In experiments on AgAlS2 (I-42d), the band gap is 3.13 eV (single crystal, room-temperature gap). Within AM05, chalcopyrite AgAlS$_{2}$ is found to have a calculated lowest direct bandgap of 1.916 eV.
Within LDA, BiAlO$_{3}$ [R3c, No. 161] (same cell size and shape as InAlO$_{3}$) is found to have a calculated lowest direct bandgap of 2.752 eV.
Cu2ZnGeS3Te [Cm] (+4.5% shear strain between [001] and [010]) was studied in HISS+SOC, where its calculated lowest direct bandgap equals 1.717 eV, its strain energy per atom equals 5.123 meV per atom and its stress in shear equals 1.773 GPa.
Within LDA, KMgN$_{3}$O$_{6}$ [R3, No. 146] is found to have a calculated lowest direct bandgap of 2.518 eV.
InAlO$_{3}$ [R3c, No. 161] (same cell size and shape as BiAlO$_{3}$) was studied in HSE, where its calculated lowest direct bandgap equals 3.549 eV.
LaGe$_{2}$TaO$_{8}$ [I$\bar{4}$, No. 82] was studied in B3LYP, where its calculated lowest direct bandgap equals 5.406 eV.
RbCdIrBr$_{4}$Cl$_{2}$ [C2, No. 5] (+3.6% isotropic strain within the (100) plane) was studied in HSE, where its calculated lowest direct bandgap equals 3.330 eV.
RuGe$_{2}$ [C2/m, No. 12] (uniaxial strain ∥ [100]: +0.5%) was studied in HSE (remark: doubtful), where its calculated lowest direct bandgap equals 0.571 eV.
Within evGW0@PBEsol, CsInO$_{2}$ [R$\bar{3}$m, No. 166] is found to have a calculated lowest direct bandgap of 3.506 eV.
Within HSE, InAl$_{2}$P$_{2}$As [I$\bar{4}$m2, No. 119] is found to have a calculated lowest direct bandgap of 2.506 eV.
Within HSE, MoN2 [P63/mmc] (+2.4% uniaxial strain along [11-20], other dimensions held) is found to have a calculated lowest direct bandgap of 1.464 eV.
Within HSE, ordered K$_{0.4}$Li$_{0.6}$I [C2/m, No. 12] (strained +1.8% in shear between [001] and [010]) is found to have a calculated lowest direct bandgap of 4.911 eV, a strain energy per atom of 0.234 meV per atom and a stress in shear of 0.117 GPa.
In the lab, unstrained GaSb (F-43m) shows a band gap of 0.68 eV (300 K). zinc-blende GaSb [F-43m] (+2.25% shear strain between [110] and [001]) was studied in HSE, where its calculated lowest direct bandgap equals 0.677 eV.
Pb$_{4}$GeS$_{3}$Se$_{2}$ [I4mm, No. 107] was studied in HSE, where its calculated lowest direct bandgap equals 1.017 eV.
Fr3CsPt2H4 [Amm2] (+3% biaxial strain in the (100) plane) was studied in HISS, where its calculated lowest direct bandgap equals 2.252 eV, its strain energy per atom equals 4.346 meV per atom and its average in-plane stress (tensile positive) equals 0.761 GPa.
Within GW (G0W0 from r²SCAN), ordered Sn$_{0.25}$Si$_{0.75}$ [Pmmn, No. 59] (-1.5% isotropic strain within the (010) plane) is found to have a calculated lowest direct bandgap of 0.816 eV.
In experiments on GeS (Pnma), the smallest direct gap is 1.6 eV (single crystal, room-temperature absorption). Within DD-RSH-CAM, orthorhombic GeS [Pnma] is found to have a calculated lowest direct bandgap of 1.776 eV.
CsCdP [P4/nmm, No. 129] was studied in r²SCANh, where its calculated lowest direct bandgap equals 1.232 eV.
Within HSE, MgZn$_{5}$S$_{4}$Te$_{2}$ [P3m1, No. 156] is found to have a calculated lowest direct bandgap of 1.222 eV.
Ga$_{4}$N$_{3}$P [Pm, No. 6] was studied in HSE, where its calculated lowest direct bandgap equals 0.484 eV.
Within mBEEF, marcasite FeTe$_{2}$ [Pnnm, No. 58] (at a pressure of 3 GPa) is found to have a calculated lowest direct bandgap of 0.923 eV.
Within evGW@r²SCAN, double perovskite Ba$_{2}$YSbO$_{6}$ [Fm$\bar{3}$m, No. 225] is found to have a calculated lowest direct bandgap of 6.791 eV.
YSi$_{2}$TaO$_{8}$ [I$\bar{4}$m2, No. 119] was studied in GW (G0W0 from r²SCAN), where its calculated lowest direct bandgap equals 5.694 eV.
Within r²SCAN+rVV10, CaBiS2Br [C2/m] (+1% biaxial strain in the (010) plane) is found to have a calculated lowest direct bandgap of 2.455 eV.